hybrid DFT (HSE06) predicts that VRu2Zn (Fm-3m) (at 10 GPa) has a volume of 12.7 Å³/atom.
DFT (PBEsol) gives RbK2Cl3 (P-3m1, #164) a volume of 31.9 Å³/atom.
PET-MAD-S 1.6 (machine-learned potential) gives In2Ga2N3As (P3m1, #156) a volume of 16.0 Å³/atom.
MS1 gives Rh3Mg2In (P-3m1, #164) a volume of 15.3 Å³/atom.
r2SCAN50 predicts that Ag2Zn2AlGaSe6 (P1, #1) has a volume of 23.9 Å³/atom.
r2SCAN+D3(BJ)-ATM gives MgCdHg2Te4 (Pm) a volume of 34.5 Å³/atom.
DFT (PBEsol) gives BiAlS3 (P21/m, #11) a volume of 23.0 Å³/atom.
rev-vdW-DF2 gives Nb2P3 (P-6m2, #187) a volume of 16.8 Å³/atom.
PET-OMat-S (machine-learned potential) gives Ti2AlN (P63/mmc) a volume of 13.3 Å³/atom.
MACE-MPA-0 (machine-learned potential) predicts that Mg2YIn5O2 (I4/mmm, #139) has a volume of 22.2 Å³/atom.
DFT (r2SCAN) gives InVO4-V ((001) in-plane biaxial strain of +3%) a volume of 11.4 Å³/atom. Experiment gives unstrained InVO4 (Cmcm) a volume of 13.53 Å³/atom (diffraction).
DFT (PBEsol) gives Ca3ZnAg2 (P4/mmm, #123) a volume of 24.0 Å³/atom.
TM predicts that rock-salt GaN (Fm-3m) (-3% biaxial strain in the (111) plane) has a volume of 9.1 Å³/atom. Experiment gives unstrained GaN (P63mc) a volume of 11.52 Å³/atom (diffraction).
SOGGA gives AuGaI4 (I-4, #82) a volume of 36.5 Å³/atom.
DFT (PBEsol) predicts that CuAgZnGeS4 (I-4, #82) has a volume of 19.5 Å³/atom.
DFT (r2SCAN) gives wurtzite CdS (under uniaxial strain of +1% in the [0001] direction) a volume of 25.5 Å³/atom. When unstrained CdS (P63mc) is measured, the volume is 25.12 Å³/atom (diffraction).
DFT (PBEsol) predicts that ZrTa2C3 (Immm) has a volume of 11.5 Å³/atom.
HISS gives MoW3O8 (Pm-3m) a volume of 9.8 Å³/atom.
Stillinger-Weber (force field) gives Zn5S4Se (I-4) a volume of 20.6 Å³/atom.
DFT (LDA) predicts that Ga2PSb (Pmc21) has a volume of 23.4 Å³/atom.
DFT (LDA) predicts that Zr2HfIn3 (P4/mmm, #123) has a volume of 20.4 Å³/atom.
mBEEF gives Ca4PBiBr2 (P2/m) a volume of 31.0 Å³/atom.
DFT (PBEsol) gives GaBP2 (P-4m2) (at 2 GPa) a volume of 15.2 Å³/atom.
DFT (r2SCAN) gives Cd3Be3S5Te (P3m1, #156) a volume of 21.0 Å³/atom.
PET-MAD-S 1.6 (machine-learned potential) predicts that Pb4SSe2Te (P2/m, #10) has a volume of 30.3 Å³/atom.
MS1 predicts that LaYTl2S4 (P2/m, #10) ((001) in-plane biaxial strain of +2.4%) has a volume of 28.9 Å³/atom.
vdW-DF-cx predicts that Mg3Cd2Se5 (I-4m2, #119) has a volume of 27.3 Å³/atom.
DFT (PBEsol) gives YAlF6 (Fm-3m) (+3% biaxial strain in the (001) plane) a volume of 16.6 Å³/atom.
OFR2 predicts that Zr5Ta (P-62m, #189) has a volume of 22.0 Å³/atom.
WC predicts that Ca2LaTaO6 (R-3, #148) (external pressure of 5 GPa) has a volume of 13.8 Å³/atom.
DFT (r2SCAN) predicts that CsRb2KF4 (Imm2) has a volume of 23.4 Å³/atom.
AM05 predicts that HgAuBi2As2 (Pm, #6) has a volume of 24.2 Å³/atom.